Simulation summary

r²SCAN gives Si, doped with 10^20.4 cm⁻³ Ga, grown at 1200 °C a log10 of the free hole concentration p in cm⁻³ of 20.40 and a μ − μ_sat of -0.0676 eV.

DFT (PBE) gives the Ca-Pd compound CaPd3 (Pm-3m, No. 221) an average volume per atom of 18 Å³ per atom.

an estimate of the light of Eu²⁺ (r²SCAN+U ΔSCF and a learned potential's force constants for a structure that it relaxed and DFT didn't) gives Ba3(BO3)P (P6_3/mmc, No. 194) an estimated Stokes shift of divalent europium luminescence of 0.32 eV and an estimated spectral width of the luminescence band of divalent europium at 300 K of 231 meV.

r²SCAN+rVV10 gives AgSbTe2 (P4/mmm) a calculated density of 7.26 g/cm^3, an energy above the convex hull of competing phases of 67 meV/atom, a cohesive energy of the solid of 2.79 eV/atom and a N(EF) of 0.35 per eV per atom. In the lab, AgSbTe2 (Fm-3m) shows a density of 7.12 g/cm³ (composition may be Ag19Sb29Te52).

DD-r²SCANH with spin-orbit coupling gives the thallium bismuth oxide Tl3BiO3 (Cm, No. 8) an energy by which the lowest direct gap exceeds the band gap with the DD-r2SCANH functional of 0.37 eV.

DFT (r2SCAN) gives a (001)-oriented ordered Mg0.75Zn0.25Pt surface (P4/mmm, No. 123) a surface formation energy of 1.6 J m⁻².

DFT (r2SCAN) predicts that the hafnium indium nitride Hf2In2N (P-3m1, No. 164) has a magnetic moment of 0.0 μB per atom.

DFT (r2SCAN) predicts that the thorium nickel copper germanide ThNiCuGe2 (P4/nmm, No. 129) has a formation enthalpy of -0.6 eV/atom.